formula, space group, functional, remark, result, lab value
RbTlSr2TiNb2O10, Cc, DFT (r2SCAN), -, "calculated smallest direct band-gap energy Eg,dir 2.45 eV", -
Mg6B14O26(SO4), R3, hybrid DFT (HSE06), -, "calculated smallest direct band-gap energy Eg,dir 6.48 eV", -
TlCd3O(OH)4F3, P21, HSE06+D3, -, "calculated smallest direct band-gap energy Eg,dir 2.67 eV; calculated band-gap energy (incl. SOC) 2.65 eV; density ρ 6.31 g/cc; energy above the convex hull of competing phases 8 meV/atom", -
Cu2SiS3, P42/mnm, hybrid DFT (HSE06), -, "calculated smallest direct band-gap energy Eg,dir 2.91 eV", Cu2SiS3 (Cc): band gap 2.56 eV (powder)
copper tantalum nitride, I-42d, HSE06+D3, -, "calculated smallest direct band-gap energy Eg,dir 2.10 eV; calculated band-gap energy (incl. SOC) 1.14 eV; density ρ 9.18 g/cc; energy above the convex hull of competing phases 269 meV/atom", "CuTaN2 (R-3m): optical gap 1.5 eV (powder, diffuse reflectance)"
SrIrF6, R-3, hybrid DFT (HSE06), -, "calculated smallest direct band-gap energy Eg,dir 2.18 eV; calculated band-gap energy (incl. SOC) 1.98 eV", -
CdGeN2, Pna21, r2SCANh, -, "calculated smallest direct band-gap energy Eg,dir 2.18 eV; calculated band-gap energy (incl. SOC) 2.18 eV; density ρ 6.80 g/cc; energy above the convex hull of competing phases -3 meV/atom", -
RbNdMo2O8, Pbcn, hybrid DFT (HSE06), 4f levels left out, "calculated smallest direct band-gap energy Eg,dir 5.11 eV", -
Cs2BeI4, Pnma, hybrid DFT (HSE06), -, "calculated smallest direct band-gap energy Eg,dir 5.04 eV", -
V6O7, R-3, hybrid DFT (HSE06), -, "calculated smallest direct band-gap energy Eg,dir 1.20 eV; density ρ 5.28 g/cc; energy above the convex hull of competing phases 12 meV/atom", -
Mg3BSb3, P63/m, hybrid DFT (HSE06), -, "calculated smallest direct band-gap energy Eg,dir 1.98 eV; calculated band-gap energy (incl. SOC) 1.29 eV", -
Sr2GeSiP4, I-4, HSEsol, -, "calculated smallest direct band-gap energy Eg,dir 1.85 eV; calculated band-gap energy (incl. SOC) 1.54 eV; density ρ 3.62 g/cc; energy above the convex hull of competing phases 40 meV/atom", -
RaB6, Pm-3m, hybrid DFT (HSE06), -, "calculated smallest direct band-gap energy Eg,dir 0.69 eV; calculated band-gap energy (incl. SOC) 0.69 eV", -
Mn2Cr(BO3)3, C2/c, hybrid DFT (HSE06), -, "calculated smallest direct band-gap energy Eg,dir 2.79 eV; energy above the convex hull of competing phases 10 meV/atom", -
SbB3O6, P63, hybrid DFT (HSE06), -, "calculated smallest direct band-gap energy Eg,dir 5.27 eV", -
SrHo2Te4, Pnma, hybrid DFT (HSE06), 4f levels left out, "calculated smallest direct band-gap energy Eg,dir 1.39 eV; calculated band-gap energy (incl. SOC) 1.18 eV", -